Calculated properties

Calculations on Ba2FeNbO6 in #123 (AFM stacking of FM (100) layers) with PBE yield a mass density of 6.313 g/cm^3 and a mean distance to the closest neighbouring atom of 2.157 Å.
With PBEsol, we obtain for HfWTi3C5 in #160 a lattice parameter a of 3.087 Å, a lattice constant c of 37.86 Å, a mass density of 9.026 g/cm^3, a mean distance to the closest neighbouring atom of 2.171 Å, a shortest C–X distance (X in the first shell) of 2.158 Å and a maximum first-shell C–neighbour separation r_max of 2.272 Å.
With PET-OMat-S (machine-learned potential), we obtain for VTiSi2 in Pmmm (remark: without LO-TO splitting) a top zone-centre optical mode of 424 1/cm.
Calculations on Ta3SbO10 in #25 with RPBE yield a theoretical lowest direct band-gap energy E_dir of 1.101 eV.
With PBE, we obtain for Ge2N2O in #36 an electron effective mass m* of 0.31 m_e.
With RPBE, we obtain for NaLaHf2S6 in Amm2 a hole effective mass (harmonic mean over directions) of 0.760 m_e.
Calculations on KScO2 in #166 (under biaxial strain of +1.6% in the (0001) plane, other dimensions fixed) with MACE-MPA-0 (machine-learned potential) yield a total energy per atom referenced to zero strain of 6.461 meV per atom and a ⟨σ_∥⟩ (tension positive) of 4.416 GPa.
Calculations on a nanosheet of Sb2Te3 with LDA yield an ionization potential (IP) of 5.15 eV.
Experiment gives LaAlO3 (R-3c) an electronic permittivity of 4.51 (perovskite, single crystal, FTIR reflectivity with factorized TO-LO fit) and a refractive index of 2 (at 1240 nm, spectroscopic ellipsometry). With PBEsol, we obtain for rhombohedral LaAlO3 in #167 a lowest Γ-point phonon frequency excluding acoustic modes (imaginary reported as negative) of 25.86 1/cm, an average high-frequency dielectric constant of 4.756, a n_∞ (orientational average) of 2.181 and a linear birefringence (e-ray index minus o-ray index) of -0.019.
With PBE, we obtain for K2NiF4-type Ba2PbO4 (remark: without LO-TO splitting) a top zone-centre optical mode of 514 1/cm.
With PBE, we obtain for ordered Si0.5Ge0.5 in #225 (fixed SiSn cell) (remark: doubtful) an average band velocity magnitude at E_F of 13.09 10⁵ m/s.
Calculations on ordered ZnS0.5Se0.5 in #156 with HSE06@PBE yield a theoretical band-gap energy of 2.57 eV.
Calculations on AlB3N2P2 in #160 (at 3 GPa) with LAK yield a hole effective mass (harmonic mean over directions) of 0.386 m_e.
With PBE, we obtain for ordered Sc0.5Ga0.5N in #123 (+4.5% biaxial strain parallel to (001)) a volume of 11.4 Å³ per atom.
As measured, GaN (P63mc) has a band gap of 3.34 eV. Calculations on wurtzite GaN with PBEsol yield a theoretical band-gap energy of 1.67 eV.
Calculations on Mo2Fe2NiSi4 in P3m1 with PBEsol yield a DOS within ~0.2 eV of E_F of 0.822 states/eV per atom.